Simulation summary

GGA-PBE run on Hf3Zr3Ti2O16 (#5) finished: lattice constant a = 11.52 Å, lattice constant b = 5.072 Å, lattice constant c = 10.11 Å, density = 7.157 g/cm³, mean distance to the nearest neighbour = 1.984 Å, β of the conventional cell = 114.2 °
GGA-PBE run on ordered In0.5Ga0.5As (#156), under biaxial strain of +1.5% in the (11-20) plane finished: lattice constant a = 4.248 Å, lattice constant c = 14.11 Å, density = 5.097 g/cm³, mean distance to the nearest neighbour = 2.577 Å, shortest distance from As to its first shell of neighbours = 2.530 Å, longest distance from As to its first shell of neighbours = 2.707 Å
r²SCAN run on ThOs2Si2 (#139), uniaxially strained by -1.5% along [001] finished: lattice constant a = 4.241 Å, lattice constant c = 9.611 Å, density = 12.85 g/cm³, mean distance to the nearest neighbour = 2.565 Å, shortest distance from Th to its first shell of neighbours = 3.205 Å, longest distance from Th to its first shell of neighbours = 3.538 Å; vs expt.: unstrained ThOs2Si2 (I4/mmm): a = 4.19 Å
GGA-PBE run on wurtzite ZnSe (P63mc) finished: lattice constant a = 4.050 Å, lattice constant c = 6.652 Å, density = 5.073 g/cm³, mean distance to the nearest neighbour = 2.483 Å, shortest distance from Zn to its first shell of neighbours = 2.483 Å, longest distance from Zn to its first shell of neighbours = 2.490 Å; vs expt.: a = 3.98, c = 6.53 Å (wurtzite), density = 5.26 g/cm³ (wurtzite, 300 K)
GGA-PBE run on LiCuIn2Se4 (#82) finished: lattice constant a = 5.929 Å, lattice constant c = 11.90 Å, density = 4.892 g/cm³, mean distance to the nearest neighbour = 2.511 Å
GGA-PBE run on SnSi3C2Ge2 (#8), under biaxial strain of +0.5% in the (010) plane finished: lattice constant a = 16.39 Å, lattice constant b = 3.052 Å, lattice constant c = 5.330 Å, density = 4.666 g/cm³, mean distance to the nearest neighbour = 2.093 Å, shortest distance from Ge to its first shell of neighbours = 2.506 Å
GGA-PBEsol run on ScLuO3 (#156) finished: lattice constant a = 3.453 Å, lattice constant c = 5.591 Å, density = 7.707 g/cm³, mean distance to the nearest neighbour = 2.137 Å, shortest distance from O to its first shell of neighbours = 2.044 Å, longest distance from O to its first shell of neighbours = 2.834 Å
GGA-PBEsol run on BaRu2As2 (#139), at 20 GPa finished: lattice constant a = 4.075 Å, lattice constant c = 10.41 Å, density = 9.400 g/cm³, mean distance to the nearest neighbour = 2.534 Å, mean distance from the Ru site to its 4 nearest neighbours = 2.366 Å
GGA-PBE run on Sn4SSeTe2 (#10), under biaxial strain of -3% in the (001) plane finished: lattice constant a = 7.299 Å, lattice constant b = 4.231 Å, lattice constant c = 7.754 Å, density = 6.150 g/cm³, mean distance to the nearest neighbour = 2.998 Å, shortest distance from Sn to its first shell of neighbours = 2.939 Å
r²SCAN run on Zr3TiZn8 (R3m), +1.5% uniaxial strain along [0001] finished: lattice constant a = 5.127 Å, lattice constant c = 25.61 Å, density = 7.216 g/cm³, mean distance to the nearest neighbour = 2.711 Å, shortest distance from Zr to its first shell of neighbours = 2.983 Å, longest distance from Zr to its first shell of neighbours = 3.237 Å
GGA-PBE run on GdPtHgCd (#216), uniaxially strained by +0.8% along [111] finished: lattice constant a = 7.046 Å, density = 12.64 g/cm³, mean distance to the nearest neighbour = 3.040 Å, shortest distance from Pt to its first shell of neighbours = 3.034 Å, longest distance from Pt to its first shell of neighbours = 3.100 Å, mean transverse strain = -0.313 %
PBE+D3(BJ) run on Ti2P2As3I3 (Cm), +3% uniaxial strain along [010] finished: lattice constant a = 6.880 Å, lattice constant b = 11.44 Å, lattice constant c = 6.459 Å, density = 5.172 g/cm³, mean distance to the nearest neighbour = 2.445 Å, shortest distance from As to its first shell of neighbours = 2.247 Å